DFT results

| Formula | Symmetry | System | Method | Remark | Result | measured |
|---|---|---|---|---|---|---|
| V2W2MoC3N2 | Cm | S incorporated on the C sublattice (S_{C}) (next to 2 Mo, 1 V and 3 W), 16.7% S | r²SCAN+rVV10 | - | density of electronic states g(E) within roughly 0.4 eV on either side of the Fermi level 0.226 states/eV per atom | - |
| ordered InP0.125Sb0.875 | P1 | neutral native P interstitial (P_{i}), 32-atom cell, from the pure elements | SCAN | doubtful: it includes the strain energy of another functional's geometry | ΔE_f 2.02 eV | - |
| 24R-silicon carbide | - | N incorporated on the C sublattice (NC) (site 5 of 8), 4.17% N | GGA-PBEsol | doubtful | calculated largest eigenvalue gap in the neighborhood of the Fermi level 1.384 eV | undoped SiC (24-layer polytype, R3m): band gap = 2.73 eV (the lowest indirect exciton gap, at an unstated temperature) |
| Al3P2As | P3m1 | (11-20) facet, 7.8 Å film | HSE06@PBE | - | electron affinity (EA) 4.09 eV | - |
| cubic lithium sulfide | - | (111) facet, 16.4 Å film | GGA-PBEsol | - | ionization energy 4.58 eV | - |
| 2H-molybdenum ditelluride | - | under +1% of biaxial strain in the (0001) plane | HSE06@PBE | - | calculated largest eigenvalue gap in the neighborhood of the Fermi level 1.040 eV; calculated energy gap between occupied and unoccupied states 1.040 eV | unstrained MoTe2 (P63/mmc): band gap = 0.94 eV (room-temperature photoluminescence) |
| ordered Ga1.5Al0.5O3 | R3 | Zn incorporated on the Ga sublattice (ZnGa) (site 1 of 3), 1 in 12 | r²SCAN | - | unit-cell parameter a 4.935 Å; c-axis length 13.35 Å; average of the 6 shortest interatomic distances from the doping site 2.063 Å; volume change per atom 0.452 % | - |
| intermetallic TiW2 | P-3m1 | (11-20) facet, 6.7 Å film | GGA-PBEsol | - | density of electronic states g(E) within roughly 0.2 eV on either side of the Fermi level 1.146 states/eV per atom | - |
| scandium copper silicide (ScCuSi) | - | (10-10)-oriented slab, about 11 Å thick (on the ordered crystal's own axes), with Mg for the outermost Sc | GGA-PBEsol | - | workfunction 3.99 eV | - |
| YLuSi2O7 | C2 | - | GGA-PBEsol | - | conduction-band effective mass 0.49 m_0 | - |
| ordered GaSe0.25S0.75 | P3m1 | neutral vacant Ga site (VGa) (site 3 of 4), 32-atom cell, from the pure elements | PBE+D3(BJ) | - | ΔE_f 3.47 eV | - |
| lithium rhodium hydride (Li4RhH4) | I4/m | neutral vacant Rh site (VRh), 36-atom cell | GGA-PBEsol | - | density of electronic states g(E) within roughly 0.4 eV on either side of the Fermi level 0.124 states/eV per atom | - |
| lithium silver chloride (LiAgCl2) | R3m | Mg incorporated on the Ag sublattice (MgAg), 14.3% Mg | GGA-PBEsol | - | calculated largest eigenvalue gap in the neighborhood of the Fermi level 2.110 eV; calculated energy gap between occupied and unoccupied states 0.000 eV | - |
| titanium platinum silicide (TiPtSi2) | Pmn21 | (100) facet, 5.4 Å film | GGA-PBE | - | surface energy 1.69 J m-2 | - |
| Ta4W2CN5 | Pm | O substituting for N (site 5 of 5), 1 in 10 | WC | - | density of electronic states g(E) within roughly 0.4 eV on either side of the Fermi level 0.345 states/eV per atom | - |
| WNbS2Se2 | P-6m2 | neutral native W interstitial (W_{i}), 24-atom cell | PBE+D3(BJ) | - | maximum displacement of a host atom from its unrelaxed position 0.988 Å | - |
| ordered GeSe0.5Te0.5 | Pmc21 | two-dimensional crystal, 3 layers | HSE06@PBE | doubtful: the cells may differ in a second way, such as a distortion that only some of them made, so their differences needn't come from the stated change | ionization energy 4.04 eV | - |
| AuBiTe4 | P2/m | - | AM05 | - | density of electronic states g(E) within roughly 0.2 eV on either side of the Fermi level 0.384 states/eV per atom | - |
| TiNbCN | P4/mmm | Ta incorporated on the Nb sublattice (TaNb), 1 in 8 | PET-OMAD-S (machine-learned potential) | - | substitution energy -0.22 eV | - |
| Ga3PAsSb | P3m1 | (11-20) facet, 8.1 Å film | GGA-PBEsol | - | ionization energy 4.88 eV | - |
| ordered In0.5Al0.5N | Pna21 | (100) facet, 11.4 Å film | GGA-PBEsol | - | electron affinity (EA) 4.35 eV | - |
| ordered Hg0.5Zn0.5Se0.5Te0.5 | P3m1 | (11-20) facet, 12.9 Å film | HSE03 | - | calculated direct gap E_g,dir 1.260 eV | - |
| L12 PtNi3 | - | (111) facet, 8.4 Å film | GGA-PBE | - | density of electronic states g(E) within roughly 0.2 eV on either side of the Fermi level 1.666 states/eV per atom; electron spin polarization in an energy window around E_F -76.14 %; highest spin magnetic moment among all atomic sites 0.812 Bohr magnetons | - |
| ordered W0.125Mo0.875N | P-6m2 | - | LDA | - | density of electronic states g(E) within roughly 0.4 eV on either side of the Fermi level 0.396 states/eV per atom | - |
| intermetallic NiIn2 | I4/mcm | (101) facet, 4.2 Å film | GGA-PBE | - | workfunction 4.08 eV | - |
| fluorite cadmium fluoride | - | (110) facet, 5.8 Å film | HSE06@PBE | - | calculated energy gap 4.72 eV | bulk CdF2 (Fm-3m): band gap = 8.0 eV (approximate) |
| tantalum tungsten nitride (TaWN2) | Pmc21 | (010) facet, 5.8 Å film | GGA-PBE | - | calculated energy gap 0.00 eV | - |
| CoNiGeSi | P21 | (001) facet, 4.5 Å film | GGA-PBEsol | - | mean nearest-neighbour distance 2.319 Å; geometric slab thickness excluding atomic radii 3.225 Å; shortest interatomic distance 2.272 Å | - |
| ordered Si0.5Ge0.25Sn0.25 | P3m1 | (11-20) facet, 6.1 Å film, hydrogen-capped | GGA-PBEsol | - | excess energy per unit surface area vs. the bulk and free H2 molecules 0.215 J m-2 | - |
| thallium(I) oxide | R-3m | two-dimensional crystal, 4 layers | LDA | - | ionization energy 5.00 eV | - |
| zinc oxide | - | (10-10) facet, 11.4 Å film | GGA-PBEsol | - | electron affinity (EA) 4.89 eV | electron affinity = 4.6 eV ((10-10) face) |
| iridium silicide (Ir2Si3) | P-3m1 | Ga incorporated on the Si sublattice (GaSi) (6-fold site), 1 in 18 | r²SCAN | - | density of electronic states g(E) within roughly 0.4 eV on either side of the Fermi level 0.181 states/eV per atom | - |